First-principles data

SOGGA gives CuSc2CrO6 in C2/m a theoretical electronic band gap of 0.0 eV.
r²SCAN+rVV10+SOC gives HfSeTe in C2/m a theoretical electronic band gap of 0.0 eV.
LDA (VWN) gives LuCsS2 in R-3m a theoretical electronic band gap of 1.7 eV.
DFT-HSE06 predicts that Ga3MoNbTi3 in P4mm has a theoretical electronic band gap of 0.0 eV.
DFT-PBEsol gives Mg4GeS5 in I4 a theoretical electronic band gap of 1.3 eV.
DFT-r2SCAN gives GaMoNbSc in P4mm (ε_biax = +0.5% in the (110) plane) a theoretical electronic band gap of 0.0 eV.
GW (G0W0 from PBE) predicts that CuLa2PS5 in Ima2 has a theoretical electronic band gap of 2.6 eV.
DD-RSH-CAM gives Pt2IBr3 in P1 a theoretical electronic band gap of 2.9 eV.
MN12-SX gives RhAsSe in P213 (ε_biax = +1.5% in the (111) plane) a theoretical electronic band gap of 1.7 eV.
HSE06+D3 gives gamma′-GaSe in R-3m (at 1 GPa) a theoretical electronic band gap of 1.7 eV. As measured, GaSe (P-6m2) at ambient pressure has a band gap of 1.99 eV (micro-photoluminescence peak at room temperature).
DFT-r2SCAN predicts that Ti2BiNaO6 in Imm2 (cell parameters taken from NaBiHf2O6) has a theoretical electronic band gap of 3.1 eV. When unstrained Na0.5Bi0.5TiO3 (alloy, R3c) is measured, the optical gap is 3.03 eV (ceramic, direct-gap Tauc extrapolation, UV-visible Tauc plot).
PBEsol+DMFT gives MnTe in Cmc21 (ε_biax = +1.2% in the (100) plane) a theoretical electronic band gap of 2.5 eV. In the lab, unstrained MnTe (P63/mmc) shows a band gap of 1.3 eV (approximate).